When RhCuGa2 (I-4m2, no. 119) is calculated with PET-OMat-S (machine-learned potential) (remark: without LO-TO splitting), the highest optical phonon frequency at Γ is 201 cm-1.

We ran DFT (r2SCAN) on CrB-type WB (+0.5% uniaxial strain parallel to [001]) (remark: without LO-TO splitting) and found that its highest optical phonon frequency at Γ is 660 cm-1.

We ran PET-OMat-S (machine-learned potential) on CoTiO3 (R-3, no. 148) (remark: without LO-TO splitting) and found that its highest optical phonon frequency at Γ is 669 cm-1. Experiment gives it a highest zone-centre phonon of 693 cm⁻¹ (ilmenite, single crystal, 300 K, polarized Raman scattering).

When Rb4OBrI (I4mm, no. 107) (fixed K4OBrI cell) is calculated with DFT-PBEsol (remark: without LO-TO splitting), the highest optical phonon frequency at Γ is 270 cm-1.

When HfZrO (P3m1, no. 156) is calculated with DFT (r2SCAN) (remark: without LO-TO splitting), the highest optical phonon frequency at Γ is 413 cm-1.

We ran MACE-MPA-0 (machine-learned potential) on Cs4AuHCl2 (P2/m, no. 10) (remark: without LO-TO splitting) and found that its highest optical phonon frequency at Γ is 459 cm-1.

We ran MEAM (force field) on Fe3Al (Fm-3m) (+2% biaxial strain in the (001) plane) (remark: without LO-TO splitting) and found that its highest optical phonon frequency at Γ is 344 cm-1.

When ZnAl2SiP4 (I-42m, no. 121) (fixed ZnGa2SiP4 cell) is calculated with MACE-MPA-0+D3(BJ) (machine-learned potential) (remark: without LO-TO splitting), the highest optical phonon frequency at Γ is 452 cm-1.

We ran EAM (force field) on Ni4Au (C2/m) (remark: without LO-TO splitting) and found that its highest optical phonon frequency at Γ is 288 cm-1.

When In2AlNSb2 (P3m1, no. 156) is calculated with DFT (r2SCAN) (remark: without LO-TO splitting), the highest optical phonon frequency at Γ is 687 cm-1.

When Pb4MgS5 (R-3m, no. 166) (at 1 GPa) is calculated with PET-MAD-S 1.6 (machine-learned potential) (remark: without LO-TO splitting), the highest optical phonon frequency at Γ is 308 cm-1.

We ran DFT (r2SCAN) on LaBi2O4Br (P4/mmm, no. 123) (remark: without LO-TO splitting) and found that its highest optical phonon frequency at Γ is 511 cm-1.

We ran HSE06+D3(BJ) on BiInSb2S6 (Cm, no. 8) (at 8 GPa) (remark: without LO-TO splitting) and found that its highest optical phonon frequency at Γ is 337 cm-1.

When MgNbVO2F8 (Cm, no. 8) (+3.6% uniaxial strain parallel to [100]) is calculated with rVV10 (remark: without LO-TO splitting), the highest optical phonon frequency at Γ is 1064 cm-1.

When CuZr2N (R3m) is calculated with PET-OMat-S (machine-learned potential) (remark: without LO-TO splitting), the highest optical phonon frequency at Γ is 485 cm-1.

When CdCN2 (I-42d, no. 122) ((100) in-plane biaxial strain of +0.75%) is calculated with PET-OMAD-S+D3(BJ) (machine-learned potential) (remark: without LO-TO splitting), the highest optical phonon frequency at Γ is 2075 cm-1.

We ran DFT (LDA) on Sr3ZnN2O (P4/mmm, no. 123) (remark: without LO-TO splitting) and found that its highest optical phonon frequency at Γ is 691 cm-1.

We ran DFT-PBEsol on SnTi2CGe2 (I-4m2) (remark: without LO-TO splitting) and found that its highest optical phonon frequency at Γ is 622 cm-1.

We ran vdW-DF-cx on LiYCl4 (C2/m, no. 12) (remark: without LO-TO splitting) and found that its highest optical phonon frequency at Γ is 334 cm-1.

When n = 3 Ruddlesden–Popper Sr4Ti3O10 is calculated with DFT-PBEsol (remark: without LO-TO splitting), the highest optical phonon frequency at Γ is 730 cm-1.

We ran PET-OMat-S (machine-learned potential) on Pb3MoO6 (R-3) (on the lattice of Ca3MoO6) (remark: without LO-TO splitting) and found that its highest optical phonon frequency at Γ is 746 cm-1.

When ordered Mg0.2Zn0.8Se0.2Te0.8 (Imm2, no. 44) is calculated with DFT (r2SCAN) (remark: without LO-TO splitting), the highest optical phonon frequency at Γ is 273 cm-1.

When Zr4O (Pm-3m) is calculated with hybrid DFT (HSE06) (remark: without LO-TO splitting), the highest optical phonon frequency at Γ is 444 cm-1.

We ran PET-MAD-S 1.6+D3(BJ) (machine-learned potential) on ordered In0.5Ga1.5Se2Te (Cm, no. 8) (remark: without LO-TO splitting) and found that its highest optical phonon frequency at Γ is 278 cm-1.

When SnSi3 (R-3m) is calculated with CHGNet 0.3.0 (machine-learned potential) (remark: without LO-TO splitting), the highest optical phonon frequency at Γ is 328 cm-1.

When VFeCoGe (F-43m, no. 216) (fixed VFeCoSi cell) is calculated with DFT-PBEsol (remark: without LO-TO splitting), the highest optical phonon frequency at Γ is 272 cm-1.

When NaCaAsO4 (I-4, no. 82) is calculated with DFT-PBEsol (remark: without LO-TO splitting), the highest optical phonon frequency at Γ is 800 cm-1.

When BaV2O6 (Pbam, no. 55) (fixed BaNb2O6 cell) is calculated with DFT (r2SCAN) (remark: without LO-TO splitting), the highest optical phonon frequency at Γ is 912 cm-1.

When Bi2Ge2O7 (C2/m) (at 12 GPa) is calculated with DFT (r2SCAN) (remark: without LO-TO splitting), the highest optical phonon frequency at Γ is 892 cm-1.

When TaRh2Ga (I4/mmm) is calculated with HISS (remark: without LO-TO splitting), the highest optical phonon frequency at Γ is 244 cm-1.

We ran DFT (r2SCAN) on Al3NP2 (P-4m2, no. 115) (-1.5% uniaxial strain parallel to [001]) (remark: without LO-TO splitting) and found that its highest optical phonon frequency at Γ is 599 cm-1.

When CuAl2-type In2Cu (I4/mcm, no. 140) is calculated with DFT (r2SCAN) (remark: without LO-TO splitting), the highest optical phonon frequency at Γ is 166 cm-1.